Calculated properties

AM05 predicts that W3Mo (space group P4/mmm) has an average volume per atom of 15.7 Å3/atom.
PET-MAD-S 1.6 (machine-learned potential) gives HfTiN2 (space group R-3m) an average volume per atom of 10.6 Å3/atom.
DFT-PBE gives MoP (space group P-6m2) (-1.5% uniaxial strain along [11-20]) an average volume per atom of 14.4 Å3/atom. In the lab, unstrained MoP (P-6m2) shows a volume of 14.35 Å³/atom (diffraction).
DFT-PBEsol gives TiMo3 (space group Cmmm, #65) an average volume per atom of 15.4 Å3/atom.